{"compound": "Pb2SSe", "space_group": "P4/nmm", "method": "PBEsol", "volume [Å³ per atom]": 27.1}
{"compound": "tantalum dioxide", "space_group": "Pa-3, no. 205", "method": "LDA", "density [g/cm³]": 11.36, "mean distance to the nearest neighbour [Å]": 2.041, "lattice constant a [Å]": 4.993, "mean distance from the Ta site to its 6 nearest neighbours [Å]": 2.041, "experimental value": "TaO2 (tetragonal, P42/mnm): density = 10 g/cm³ (298 K)"}
{"compound": "Br2ClLiNa2", "space_group": "P3m1, no. 156", "system": "under biaxial strain of -3% in the (0001) plane", "method": "PBE+D3", "computed smallest direct gap [eV]": 4.242}
{"compound": "ordered MoS0.75Te1.25", "space_group": "Cm, no. 8", "system": "[010] axis strained by -3.6%, remaining dimensions unchanged", "method": "optB88-vdW", "hole mass (harmonic mean over directions) [m_e]": 1.287}
{"compound": "AlGa2O6Sc", "space_group": "R3, no. 146", "method": "MACE-MPA-0+D3(BJ) (machine-learned potential)", "volume [Å³ per atom]": 9.9}
{"compound": "MnFePtNi", "space_group": "Pmmm", "system": "+3% uniaxial strain along [100], other dimensions held", "method": "LDA", "density of states within about 0.2 eV of the Fermi level [states/eV per atom]": 1.261, "spin polarisation near the Fermi level [%]": -20.39, "largest spin moment on one atom [μB]": 3.088}
{"compound": "LaAgV2O6", "space_group": "P4/mmm", "system": "at 8 GPa", "method": "PBEsol", "net magnetic moment [μB per atom]": 0.12}
{"compound": "potassium diiodoargentate", "space_group": "P-3m1, no. 164", "method": "SCAN", "hole mass (harmonic mean over directions) [m_e]": 0.866}
{"compound": "Fe4SbB3O10", "space_group": "Cm", "method": "PBE+U", "formation energy [eV per atom]": -2.08}
{"compound": "silica", "space_group": "C2, no. 5", "method": "PET-OMAD-S (machine-learned potential)", "volume [Å³ per atom]": 17.3, "experimental value": "SiO2 (P3221): volume = 12.55 Å³/atom (diffraction)"}
{"compound": "Sn2SSe", "space_group": "Pmc21", "method": "GW (G₀W₀@PBEsol)", "computed band gap [eV]": 0.98}
{"compound": "AlO3Ru", "space_group": "Pm-3m, no. 221", "method": "revPBE", "remark": "not the ground state", "bulk modulus [GPa]": 170}